Computed values

With MEAM (force field), we obtain for FeCo4Ni3 (P-4m2) a lowest optical phonon at the zone centre (negative if imaginary) of 146.2 cm⁻¹. Calculations on PtCuAl (Imm2) with PET-OMat-S (machine-learned potential) yield a lowest optical phonon at the zone centre (negative if imaginary) of 119.6 cm⁻¹. Calculations on PtPdNi2Si4 (Pm) (+2% equibiaxial strain in (001), other strain components zero) with MACE-MPA-0 (machine-learned potential) yield an energy relative to the unstrained cell of 11.40 meV/atom and a mean in-plane stress, positive in tension of 6.295 GPa. Calculations on monoclinic ZrO2 (P21/c) (+3% biaxial strain in the (001) plane, other dimensions held) with rigid-ion Morse (force field) yield an energy relative to the unstrained cell of 40.58 meV/atom and a mean in-plane stress, positive in tension of 17.15 GPa. Calculations on BN (P-6m2) with rev-vdW-DF2 yield a calculated smallest direct gap of 4.409 eV. Experimentally, BN (hexagonal (layered), P63/mmc) has a smallest direct gap of 6.42 eV (film, 300 K, photocurrent excitation spectroscopy). With GGA-PBEsol, we obtain for ordered Mg0.25Cd0.25Zn0.5O (Amm2) ([010] axis strained uniaxially by +0.8%) a lattice constant a of 3.307 Å, a lattice constant b of 7.917 Å, a lattice constant c of 8.254 Å, a density of 5.094 g/cm³, a mean distance to the nearest neighbour of 1.990 Å and a shortest distance from Cd to its first shell of neighbours of 2.123 Å. With rev-vdW-DF2, we obtain for In6P3As2Sb (P3m1) a calculated band gap of 0.00 eV. With GGA-PBE, we obtain for ordered W0.5Mo0.5N (P-3m1) (uniaxially strained by +3% along [0001], zero transverse strain) a mean distance to the nearest neighbour of 2.208 Å, a shortest distance from N to its first shell of neighbours of 2.204 Å and a longest distance from N to its first shell of neighbours of 2.221 Å. With SevenNet-0+D3(BJ) (machine-learned potential), we obtain for ordered WSe1.75Te0.25 (P3m1) (-3% biaxial strain parallel to (0001)) an energy relative to the unstrained cell of 25.48 meV/atom and a mean in-plane stress, positive in tension of -6.787 GPa. With GGA-PBE, we obtain for Ir2Co3 (Immm) (-1.5% biaxial strain parallel to (001)) a lattice constant a of 2.608 Å, a lattice constant b of 3.594 Å, a lattice constant c of 13.09 Å, a density of 15.19 g/cm³, a mean distance to the nearest neighbour of 2.480 Å and a shortest distance from Co to its first shell of neighbours of 2.395 Å. Calculations on MnNbO2S2 (Pm) (at 8 GPa) with GGA-PBEsol yield a lattice constant a of 5.004 Å, a lattice constant b of 3.032 Å, a lattice constant c of 5.180 Å, a density of 5.154 g/cm³, a mean distance to the nearest neighbour of 2.016 Å and a mean distance from the Nb site to its 3 nearest neighbours of 1.981 Å. Calculations on ordered In0.25Ga0.25Al0.5N (Cm) ([010] axis strained uniaxially by -2.4%) with SevenNet-l3i5 (machine-learned potential) yield a volume of 12.0 Å³ per atom. Calculations on MoNb2CN2 (P-6m2) with r2SCAN meta-GGA yield an energy of formation of -0.79 eV per atom. With GGA-PBE, we obtain for ordered Hf0.5Ti0.5Si2 (F222) a longest distance from Si to its first shell of neighbours of 3.305 Å. Calculations on ordered AlP0.5As0.5 (P3m1) with GGA-PBEsol yield an elastic constant C33 of 158.9 GPa, an elastic constant C44 of 33.21 GPa, a Poisson's ratio (Hill average) of 0.280, a Vickers hardness (empirical estimate) of 6.177 GPa, a longitudinal speed of sound in a polycrystal of 6.605 km/s and a transverse speed of sound in a polycrystal of 3.654 km/s. With DFT-LDA, we obtain for cubic Ni4N (remark: without LO-TO splitting) a top optical phonon of 619 cm⁻¹. With r2SCAN meta-GGA, we obtain for MoPd2NiGe2 (P-4m2) a density of states within about 0.2 eV of the Fermi level of 0.990 states/eV per atom. With GGA-PBEsol, we obtain for Nb (Fm-3m) a volume of 18.1 Å³ per atom. Measurements on Nb (Im-3m) find a volume of 18.07 Å³/atom (diffraction). Calculations on Mo3ReS8 (P-6m2) (at 0.5 GPa) with DFT-LDA yield a calculated band gap of 0.00 eV. Calculations on YTaO4 (P-4m2) with GGA-PBE yield a hole mass (harmonic mean over directions) of 1.426 m_e. With r2SCAN meta-GGA, we obtain for ordered Mg0.5Zn0.5Se (Cm) (+1.6% biaxial strain parallel to (100)) a lattice constant a of 7.013 Å, a lattice constant b of 12.52 Å, a lattice constant c of 6.801 Å, a density of 4.132 g/cm³, a mean distance to the nearest neighbour of 2.494 Å and a shortest distance from Zn to its first shell of neighbours of 2.458 Å. Calculations on ordered LiBr0.5I0.5 (R3m) with r2SCAN+rVV10 (remark: doubtful) yield a hole mass (harmonic mean over directions) of 0.858 m_e. Calculations on ordered In0.5Ga0.5Sb (P3m1) with revPBE+D3(BJ) yield a calculated band gap of 0.00 eV. Measurements on In0.5Ga0.5Sb (alloy, F-43m) find a band gap of 0.34 eV. Calculations on ordered Mo0.5W0.5SSe (P-6m2) (+1.5% equibiaxial strain in (0001), other strain components zero) with GFN1-xTB (tight binding) yield a mean electron mass of 0.55 electron masses. Calculations on rhombohedral Bi2Se3 (R-3m) (+2% biaxial strain in the (0001) plane) with GFN1-xTB (tight binding) (remark: without LO-TO splitting) yield a top optical phonon of 202 cm⁻¹. Experiment gives unstrained Bi2Se3 (R-3m) a highest zone-centre phonon of 180 cm⁻¹ (bulk A1g(2) mode, cooled in He-flow cryostat, Raman scattering). Calculations on ordered EuGa0.5Al1.5 (R-3m) (-0.75% biaxial strain parallel to (0001)) with GGA-PBE yield a largest spin moment on one atom of 6.709 μB. Calculations on Mn2AlSb (P21) (-1% uniaxial strain along [001]) with GGA-PBE yield a lattice constant a of 4.956 Å, a lattice constant b of 5.000 Å, a lattice constant c of 4.894 Å, a density of 7.083 g/cm³, a mean distance to the nearest neighbour of 2.529 Å and a shortest distance from Al to its first shell of neighbours of 2.507 Å. Calculations on an isolated sheet of GeS (constrained to the GeSe lattice) with DFT-LDA (remark: doubtful) yield a hole mass (harmonic mean over directions) of 0.326 m_e. With GFN1-xTB (tight binding), we obtain for In2Ga2N3As (Pmm2) a shear modulus (Hill average) of 28.79 GPa and a Young's modulus (Hill average) of 76.82 GPa. Calculations on MgHfInC (P-6m2) with SevenNet-l3i5 (machine-learned potential) yield a volume of 18.2 Å³ per atom. Calculations on rock-salt InSb (Fm-3m) (-1% uniaxial strain along [111]) with r2SCAN meta-GGA (remark: doubtful: the k-mesh, or the interpolation on it, may be too coarse) yield a density of states within about 0.2 eV of the Fermi level of 0.599 states/eV per atom and a mean Fermi velocity of 9.839 10⁵ m/s. Calculations on GaAl2N3 (Cmc21) (-0.8% biaxial strain parallel to (001)) with WC yield a calculated band gap of 3.42 eV. As measured, GaAl2N3 (alloy, P63mc) has a band gap of 4.87 eV (film, optical transmittance and reflectance).